Computed values

LDA run on AlAs2Ga2P (P3m1) finished: transverse wave speed cT in a polycrystalline solid = 3.257 km s⁻¹, θD^el = 387.6 K
r2SCAN run on C8GeSi7 (P3m1) finished: transverse wave speed cT in a polycrystalline solid = 7.385 km s⁻¹, θD^el = 1103 K
PBE+D3(BJ) run on LiBr (F-43m) finished: transverse wave speed cT in a polycrystalline solid = 1.429 km s⁻¹, θD^el = 165.2 K [experiment: LiBr (Fm-3m): Debye temperature = 248 K (from elastic constants); LiBr (rock salt, Fm-3m): transverse speed of sound = 2.083 km/s (295 K, Hill average of single-crystal elastic constants, ultrasonic pulse)]
LDA run on AsGa4PSb2 (I-4) finished: transverse wave speed cT in a polycrystalline solid = 2.747 km s⁻¹, θD^el = 314.6 K
PBEsol run on GeHfO8Si2 (C2/m) finished: transverse wave speed cT in a polycrystalline solid = 4.747 km s⁻¹, θD^el = 746.3 K
PBE run on O4PbSi (F-43m) (remark: doubtful) finished: transverse wave speed cT in a polycrystalline solid = 1.363 km s⁻¹, θD^el = 158.7 K
PBEsol run on AlGaTi2 (Cmmm) finished: transverse wave speed cT in a polycrystalline solid = 3.779 km s⁻¹, θD^el = 501.9 K
PBEsol run on NbTa (Cmmm) finished: transverse wave speed cT in a polycrystalline solid = 2.060 km s⁻¹, θD^el = 265.9 K [experiment: NbTa (alloy, Im-3m): Debye temperature = 260 K (calorimetric, low-temperature specific heat)]
LDA run on Al3AsSb2 (I-4m2) finished: transverse wave speed cT in a polycrystalline solid = 2.790 km s⁻¹, θD^el = 309.9 K
PBEsol run on Sn (tin) (Cmmm) finished: transverse wave speed cT in a polycrystalline solid = 1.395 km s⁻¹, θD^el = 154.7 K [experiment: Sn (I41/amd): transverse speed of sound = 1594 m/s (293 K); Sn (β, white, I41/amd): Debye temperature = 196 K (0 K)]
r2SCAN run on hcp Ag (P63/mmc) finished: transverse wave speed cT in a polycrystalline solid = 1.708 km s⁻¹, θD^el = 221.4 K [experiment: Ag (Fm-3m): transverse speed of sound = 1610 m/s (298 K), Debye temperature = 225 K (compiled low-temperature limit)]
vdW-DF-C09 run on wurtzite ZnO (P63mc) finished: transverse wave speed cT in a polycrystalline solid = 2.151 km s⁻¹, θD^el = 319.6 K [experiment: transverse speed of sound = 2.86 km/s (298 K), Debye temperature = 416 K (wurtzite, extrapolated to 0 K)]
PBEsol run on AlAs3Ga2 (I-4m2) finished: transverse wave speed cT in a polycrystalline solid = 2.961 km s⁻¹, θD^el = 345.4 K
Tersoff (force field) run on zinc blende GeSi finished: transverse wave speed cT in a polycrystalline solid = 3.807 km s⁻¹, θD^el = 453.0 K
MEAM (force field) run on 3C-silicon carbide finished: transverse wave speed cT in a polycrystalline solid = 6.388 km s⁻¹, θD^el = 969.9 K [experiment: Debye temperature = 1200 K (3C); SiC (phase not stated): transverse speed of sound = 7220 m/s (ceramic, sintered, high density plate, ultrasound)]
PBE run on TiSi (titanium monosilicide) (Cmmm) finished: transverse wave speed cT in a polycrystalline solid = 3.314 km s⁻¹, θD^el = 452.0 K
GFN1-xTB (tight binding) run on B2NP (P3m1) finished: transverse wave speed cT in a polycrystalline solid = 7.519 km s⁻¹, θD^el = 1187 K
PBEsol run on GaIn2N4Y (Pm) finished: transverse wave speed cT in a polycrystalline solid = 2.766 km s⁻¹, θD^el = 376.2 K
PBEsol run on anatase (titania) finished: transverse wave speed cT in a polycrystalline solid = 3.850 km s⁻¹, θD^el = 575.0 K [experiment: TiO2 (phase not stated): transverse speed of sound = 5.13 km/s (298 K), Debye temperature = 760 K (calorimetric, low-temperature limit)]
PBEsol run on Li2O2Pb (P212121) finished: transverse wave speed cT in a polycrystalline solid = 1.835 km s⁻¹, θD^el = 256.8 K
PBE run on Ca2GeO4 (calcium orthogermanate) (Pbam) finished: transverse wave speed cT in a polycrystalline solid = 4.084 km s⁻¹, θD^el = 586.9 K
PBE run on CuPt-ordered AlAs2Ga (R3m) finished: transverse wave speed cT in a polycrystalline solid = 3.049 km s⁻¹, θD^el = 350.7 K
PET-MAD-S 1.6 (machine-learned potential) run on hexagonal diamond silicon (P63/mmc) finished: transverse wave speed cT in a polycrystalline solid = 4.905 km s⁻¹, θD^el = 594.3 K [experiment: Si (Fd-3m): transverse speed of sound = 5.41 km/s; Si (diamond, Fd-3m): Debye temperature = 650 K (0 K)]
PET-OMat-S (machine-learned potential) run on CdHgZnSe3 (C222) finished: transverse wave speed cT in a polycrystalline solid = 1.729 km s⁻¹, θD^el = 190.1 K
PBEsol run on Mg2TaSb3O12 (Cmm2) finished: transverse wave speed cT in a polycrystalline solid = 3.851 km s⁻¹, θD^el = 567.3 K
PBEsol run on VW3 (Cmmm) finished: transverse wave speed cT in a polycrystalline solid = 2.772 km s⁻¹, θD^el = 373.9 K
PBEsol run on AgLiS (Cmcm) finished: transverse wave speed cT in a polycrystalline solid = 1.333 km s⁻¹, θD^el = 168.8 K
r²SCAN+D3(BJ) run on InAl3Sb2As2 (Amm2) finished: transverse wave speed cT in a polycrystalline solid = 2.746 km s⁻¹, θD^el = 303.3 K
r²SCAN+D3(BJ)-ATM run on Al3P2As (P3m1) finished: transverse wave speed cT in a polycrystalline solid = 4.160 km s⁻¹, θD^el = 498.4 K
GFN1-xTB (tight binding) run on wurtzite aluminium phosphide finished: transverse wave speed cT in a polycrystalline solid = 4.075 km s⁻¹, θD^el = 485.4 K [experiment: AlP (F-43m): Debye temperature = 687 K (300 K)]
r2SCAN run on As2In3P (I-4m2) finished: transverse wave speed cT in a polycrystalline solid = 2.421 km s⁻¹, θD^el = 266.3 K
PBEsol run on Si7Sn (P-4m2), at the lattice parameters of GeSi7 (remark: doubtful: the k-mesh, or the interpolation on it, may be too coarse) finished: transverse wave speed cT in a polycrystalline solid = 3.789 km s⁻¹, θD^el = 459.7 K